formula; symmetry; system; theory; remark; result; lab value
Ir3Ni2Cu; P4mm; -; PET-OMat-S (machine-learned potential); -; V/N 13.0 Å³ per atom; -
Au2U; Cmmm, no. 65; +3% biaxial strain parallel to (001), zero out-of-plane strain; DFT (LDA); -; "density of states within about 0.4 eV of the Fermi energy 1.726 states/eV per atom; largest local magnetic moment (spin contribution) 2.160 Bohr magnetons; strain energy Es 40.31 meV atom⁻¹; average in-plane stress (σxx + σyy)/2 (tensile > 0) 10.39 GPa"; unstrained Au2U (P6/mmm): ordered moment = 1 μB (for U, 2 K, magnetometry and neutron diffraction)
FeCo8; I4/mmm; -; EAM (force field); -; "isotropic shear modulus μ (Hill approximation) 55.78 GPa; Young's modulus (Voigt–Reuss–Hill average) 150.8 GPa; second-order elastic constant C11 281.9 GPa; second-order elastic constant C12 76.00 GPa; second-order elastic constant C13 153.0 GPa; second-order elastic constant C33 202.6 GPa"; -
In2SeS; Cm, no. 8; -; DD-r2SCANH; -; calculated minimum vertical band gap 2.281 eV; -
Fe2BaSb4O14; C2/c, no. 15; -; DFT-PBEsol; doubtful: the gap is so narrow that the bands may be crossed or inverted; calculated band gap Eg 0.11 eV; -
AgCu3Ni6Ca2; Imm2, no. 44; -0.75% [001] uniaxial strain; DFT-PBEsol; -; V/N 14.1 Å³ per atom; -
ZnSrS2O8; P-3, no. 147; -; DFT-HSE06; -; "calculated minimum vertical band gap 7.557 eV; hole effective mass (harmonic mean over directions) 2.019 mₑ"; -
Zn4CdSe3Te2; Cm, no. 8; -; DFT-r2SCAN; -; heat of formation -0.70 eV per atom; -
WPtCu; I4mm; -; AM05; -; V/N 13.9 Å³ per atom; -
CuInTe2; I-42d; -; DFT-r2SCAN; -; V/N 30.3 Å³ per atom; volume = 29.33 Å³/atom (diffraction)
FeTiN; P4/nmm, no. 129; -; DFT-HSE06; -; magnetic moment per atom 0.96 Bohr magnetons per atom; -
NiIrCa; Imma, no. 74; -; PET-OMat-S (machine-learned potential); -; V/N 16.7 Å³ per atom; -
Co2Cu5Al; R-3m; -0.75% uniaxial strain along [0001]; DFT-r2SCAN; -; magnetic moment per atom 0.45 Bohr magnetons per atom; -
ScCsSe2O8; P-3m1; on the lattice of ScTlSe2O8; DFT-PBEsol; -; me* 0.62 mₑ; -
Pd3Ni3Ta2Mg4; P4/mmm, no. 123; -; PET-OMat-S (machine-learned potential); -; V/N 15.2 Å³ per atom; -
laitakarite (Bi4Se3); -; under uniaxial strain of +2.4% in the [0001] direction, other dimensions fixed; r2SCAN+D3(BJ); -; "mean nearest-neighbor separation 2.950 Å; shortest Bi–X distance (X in the first shell) 2.887 Å; longest Bi bond length in the first coordination shell 3.095 Å"; -